Simulation summary

NaCuHg (space group P-6m2) by SevenNet-0 (machine-learned potential) -> bulk modulus B0 24 GPa
CHf₂N₃Zr₂ (space group R3m, #160) by PET-OMat-S (machine-learned potential) -> bulk modulus B0 236 GPa
YSc2InN4 (space group R-3m) by r2SCAN -> bulk modulus B0 192 GPa
Ti4C3N (space group Pm-3m) by RPBE -> bulk modulus B0 248 GPa
Ga2AlP3 (space group I-4m2), on the lattice of Ga2AlAs3 by r2SCAN -> bulk modulus B0 52 GPa
NaMgSb (space group P4/nmm), on the lattice of NaMgBi by PBEsol -> bulk modulus B0 23 GPa
magnesium tin nitride (MgSnN₂) (space group P3m1, #156), on the lattice of MgGeN2 by PBE+D3(BJ) -> bulk modulus B0 221 GPa
quartz (silicon(IV) oxide) (space group P3₂21, #154) by PBEsol -> bulk modulus B0 39 GPa [measured: bulk modulus = 37 GPa (α-quartz)]
indium monophosphide (InP) by PBE -> bulk modulus B0 59 GPa [measured: bulk modulus = 71 GPa (from measured elastic constants)]
boron monophosphide (BP) (space group P6̄m2, #187) by GFN1-xTB (tight binding) -> bulk modulus B0 76 GPa [measured: BP (F-43m): bulk modulus = 173 GPa]
anti-Ruddlesden-Popper OSb₂Sr₄ (space group I4/mmm, #139) by SevenNet-0 (machine-learned potential) -> bulk modulus B0 40 GPa
AgCu₂Sn (space group Fm3̄m, #225) by PET-MAD-S 1.6 (machine-learned potential) -> bulk modulus B0 104 GPa
FeLaLu₂O₆ (space group Amm2, #38) by CHGNet 0.3.0 (machine-learned potential) -> bulk modulus B0 152 GPa
FeMn₃ (space group Pm3̄m, #221) by PET-OMat-S (machine-learned potential) -> bulk modulus B0 177 GPa
Cl₄PbSr (space group R3̄m, #166) by PET-MAD-S 1.6 (machine-learned potential) -> bulk modulus B0 41 GPa
IrBi3 (space group Im-3) by r2SCAN -> bulk modulus B0 85 GPa
Al₂O₆SrTi (space group P4/mmm, #123) by MACE-MPA-0 (machine-learned potential) -> bulk modulus B0 184 GPa
AlGa₄InN₆ (space group Cm, #8) by PET-OMat-S (machine-learned potential) -> bulk modulus B0 160 GPa
Al₂N₇Sc₅ (space group C2/m, #12) by SevenNet-l3i5 (machine-learned potential) -> bulk modulus B0 203 GPa
Ge₃P₈Sn₃ (space group R3, #146) by PBE -> bulk modulus B0 44 GPa
Al₂InN₄Y (space group P2/m, #10) by SevenNet-l3i5 (machine-learned potential) -> bulk modulus B0 193 GPa
h-scandium(III) nitride by PBEsol -> bulk modulus B0 170 GPa [measured: ScN (Fm-3m): bulk modulus = 221 GPa (powder, synchrotron XRD in a diamond anvil cell to 53.9 GPa)]
AlN₃Sc₂ (space group I4/mmm, #139) by PET-MAD-S 1.6 (machine-learned potential) -> bulk modulus B0 201 GPa
BiSbW (space group Pmn2₁, #31) by PET-OMAD-S (machine-learned potential) (remark: doubtful: it relaxed to a cell whose proportions differ from the given one's by over 8%) -> bulk modulus B0 104 GPa
Ba₂LiNaP₂ (space group P6̄2m, #189) by PET-OMat-S (machine-learned potential) -> bulk modulus B0 34 GPa
Al₃As₂BSb₂ (space group Pmm2, #25) by PBE -> bulk modulus B0 65 GPa
1T-hafnium(IV) selenide (space group P3̄m1, #164) by PBE+D3(BJ) -> bulk modulus B0 37 GPa
silver monoiodide (AgI) (space group Fm3̄m, #225) by PET-OMAD-S (machine-learned potential) -> bulk modulus B0 43 GPa [measured: bulk modulus = 26 GPa (B1, 298 K, high-pressure phase, extrapolated to zero pressure, Birch-Murnaghan fit with K0' assumed 5.4, high-pressure X-ray diffraction)]
Al₂B₃InN₆ (space group P3m1, #156) by PET-OMAD-S (machine-learned potential) -> bulk modulus B0 224 GPa
SiSn (space group P3̄m1, #164) by PET-OMAD-S (machine-learned potential) -> bulk modulus B0 52 GPa
Mo₂N₂TaW (space group P2₁/m, #11) by SevenNet-0 (machine-learned potential) -> bulk modulus B0 264 GPa
lead(II) titanate (PbTiO₃) (space group Pm3̄m, #221), on the lattice of PbHfO3 by PET-OMat-S (machine-learned potential) -> bulk modulus B0 91 GPa [measured: unstrained PbTiO3 (tetragonal perovskite, P4mm): bulk modulus = 82.4 GPa (Birch-Murnaghan fit, K0' assumed 4.0, X-ray diffraction compression)]